SmCuSn (P63mc): theory against experiment

### Lattice constant c
| source | value | notes |
|---|---|---|
| PBEsol | 7.475 Å | calculated |
| experiment | 7.461 Å | single crystal, single-crystal X-ray diffraction |

### Lattice constant a
| source | value | notes |
|---|---|---|
| PBEsol | 4.556 Å | calculated |
| experiment | 4.551 Å | single crystal, single-crystal X-ray diffraction |